With LDA, we obtain for the (100) surface of Mg3Zn2O5 in C2/m (12.8 Å film) a VBM depth below vacuum of 4.31 eV. Calculations on the (110) facet of zinc-blende CdSe in F-43m (17.2 Å film) with PBEsol+D3(BJ) yield a VBM depth below vacuum of 5.66 eV. When CdSe (phase not stated) is measured, the ionisation energy is 6.62 eV (single crystal, (110) face, 1x1 surface). With vdW-DF-cx, we obtain for a two-dimensional structure of Sn3Ti2S10 in C2/m (1 layer) a VBM depth below vacuum of 6.45 eV. Calculations on a sheet of Si5GeP6 with PBE yield a VBM depth below vacuum of 5.82 eV. With LDA+U, we obtain for a two-dimensional structure of WCu2S2Se2 in Fmm2 (2 layers) (remark: doubtful) a VBM depth below vacuum of 5.61 eV. Calculations on a (110) film of SiO2 (about 11 Å thick) with HSE06 yield a VBM depth below vacuum of 9.38 eV. With LAK, we obtain for the (110) surface of zinc-blende SiGe in F-43m (15.7 Å film, hydrogen-capped) a VBM depth below vacuum of 4.70 eV. Calculations on the (11-20) surface of Mg2CdZnO4 in P3m1 (5.0 Å film) with PBE yield a VBM depth below vacuum of 5.62 eV. Calculations on the (010) facet of Ge3Si in Imm2 (19.6 Å film, hydrogen-capped) with PBEsol yield a VBM depth below vacuum of 4.15 eV. With PBE+D3(BJ), we obtain for the (11-20) facet of InBP2 in P3m1 (7.3 Å film) a VBM depth below vacuum of 4.84 eV. Calculations on a two-dimensional structure of orthorhombic GeSe (2 layers) with HSE06@PBE yield a VBM depth below vacuum of 4.81 eV. Measurements on GeSe (orthorhombic layered, Pnma) find an ionisation energy of 5.48 eV (XPS). Calculations on a sheet of BiSb3SeTe5 in Cm (2 layers) with HSE06 yield a VBM depth below vacuum of 4.88 eV. With PBE, we obtain for the (11-20) facet of YLaO3 in P3m1 (3.8 Å film) a VBM depth below vacuum of 4.45 eV. With rSCAN, we obtain for the (100) facet of β-AlGaO3 (17.5 Å film) a VBM depth below vacuum of 7.26 eV. Calculations on the (101) facet of Bi2O2Se in I4/mmm (11.1 Å film) with PBEsol yield a VBM depth below vacuum of 4.61 eV. As measured, Bi2O2Se (I4/mmm) has an ionisation energy of 5.1 eV (n-type, valence band level). With PBE, we obtain for the (110) facet of SnSiO4 in C222_1 (15.3 Å film) a VBM depth below vacuum of 8.27 eV.